Simulation summary

With r2SCAN meta-GGA, we obtain for Tl2ClI (R-3m) a volume of 38.0 Å3/atom. Calculations on AlGa2N3 (P3m1, no. 156) with DFT (PBE) yield a volume of 11.4 Å3/atom. With PBE+D3(BJ), we obtain for ordered SnS1.75Se0.25 (P3m1, no. 156) (+2.4% isotropic strain within the (0001) plane) a volume of 23.4 Å3/atom. Calculations on LaPd2P2 (I4/mmm, no. 139) (+1.2% isotropic strain within the (001) plane) with DFT (PBEsol) yield a volume of 17.3 Å3/atom. Calculations on β-Li3PO4 (P = 3 GPa) with DFT (PBEsol) yield a volume of 9.3 Å3/atom. Measurements on Li3PO4 (Pmn21) at ambient pressure find a volume of 9.72 Å³/atom (diffraction). With MACE-MPA-0 (machine-learned potential), we obtain for YScIn2N4 (P2/m, no. 10) (under uniaxial strain of -0.5% in the [100] direction) a volume of 13.0 Å3/atom. Calculations on MoReS3Se (P-6m2, no. 187) (+3% isotropic strain within the (0001) plane) with PBE+D3(BJ) yield a volume of 18.2 Å3/atom. With r2SCAN meta-GGA, we obtain for HfV4C3 (P63/mmc) (at 7.5 GPa) a volume of 10.8 Å3/atom. Calculations on Li2TiGeO5 (P4/nmm, no. 129) (P = 5 GPa) with rigid-ion Morse (force field) (remark: doubtful: it relaxed to a cell whose proportions differ from the given one's by over 8%) yield a volume of 10.0 Å3/atom. Calculations on ordered SrZr0.5Hf0.5O3 (I4/m, no. 87) (+3% isotropic strain within the (110) plane) with DFT (PBEsol) yield a volume of 14.2 Å3/atom. With revPBE, we obtain for CsAg3O2 (P-3m1) a volume of 30.2 Å3/atom. Calculations on ordered Ba0.5Sr0.5TiO3 (Amm2, no. 38) (+4.5% isotropic strain within the (001) plane) with PET-OMat-S (machine-learned potential) yield a volume of 13.9 Å3/atom. With SevenNet-l3i5 (machine-learned potential), we obtain for ThO2 (Fm-3m) (+2% biaxial strain in the (001) plane) a volume of 15.2 Å3/atom. As measured, unstrained ThO2 (Fm-3m) has a volume of 14.57 Å³/atom (diffraction). With PET-OMat-S (machine-learned potential), we obtain for CuFePt2F12 (P-1, no. 2) a volume of 13.5 Å3/atom. With PET-OMat-S (machine-learned potential), we obtain for PtNi3Al4 (Pm) a volume of 13.0 Å3/atom. With MEAM (force field), we obtain for B2 NiMn (Pm-3m) (at 4 GPa) a volume of 11.4 Å3/atom. In the lab, NiMn (Pm-3m) at ambient pressure shows a volume of 13.23 Å³/atom (diffraction). With DFT (PBEsol), we obtain for Ru (Im-3m, no. 229) a volume of 13.7 Å3/atom. As measured, Ru (P63/mmc) has a volume of 13.57 Å³/atom (diffraction). Calculations on YAlO3 (R32, no. 155) with MACE-MPA-0 (machine-learned potential) yield a volume of 11.7 Å3/atom. In the lab, YAlO3 (P63/mmc) shows a volume of 12.34 Å³/atom (diffraction). Calculations on ordered BiTe0.5Se0.5 (P3m1, no. 156) (+2.25% isotropic strain within the (0001) plane) with PBE+D3(BJ) yield a volume of 31.7 Å3/atom. Calculations on Ru3ZrN4 (C2/m, no. 12) with r2SCAN meta-GGA yield a volume of 10.3 Å3/atom. Calculations on zinc blende InAs with revPBE yield a volume of 30.3 Å3/atom. Experimentally, InAs (F-43m) has a volume of 27.79 Å³/atom (diffraction). With rVV10, we obtain for Ti3NbO8 (P2/m, no. 10) (+3% isotropic strain within the (100) plane) a volume of 11.3 Å3/atom. Calculations on MoCoB (Pnma) (-1% biaxial strain in the (010) plane) with PET-MAD-S 1.6 (machine-learned potential) yield a volume of 9.9 Å3/atom. When unstrained MoCoB (Pnma) is measured, the volume is 10.26 Å³/atom (diffraction). With PET-MAD-S 1.6 (machine-learned potential), we obtain for Ti3Ta2NbC6 (P3m1, no. 156) (+1.6% isotropic strain within the (0001) plane) a volume of 10.9 Å3/atom. With rev-vdW-DF2, we obtain for ordered In1.5Al0.5NSb (Cmm2, no. 35) (P = 2 GPa) a volume of 22.3 Å3/atom. Calculations on LaZn2InAs (P4/nmm, no. 129) with PET-OMat-S (machine-learned potential) yield a volume of 22.4 Å3/atom. Calculations on BaPdF4 (I4/mcm, no. 140) with MACE-MPA-0 (machine-learned potential) yield a volume of 18.3 Å3/atom. With DFT (PBEsol), we obtain for Fe5Co4Pt (P4/mmm) a volume of 11.5 Å3/atom. With DFT (PBEsol), we obtain for As2O5 (Fdd2) a volume of 15.5 Å3/atom. Experiment gives As2O5 (P212121) a volume of 12.07 Å³/atom (diffraction). With DFT (PBEsol), we obtain for hexagonal WO3 (P6/mmm, no. 191) a volume of 15.1 Å3/atom. Experimentally, it has a volume of 14.99 Å³/atom (diffraction). Calculations on TiSi2N4 (I-42d, no. 122) with DFT (PBE) yield a volume of 10.8 Å3/atom. Calculations on cubic PbMoO3 with r2SCAN+rVV10 yield a volume of 12.7 Å3/atom.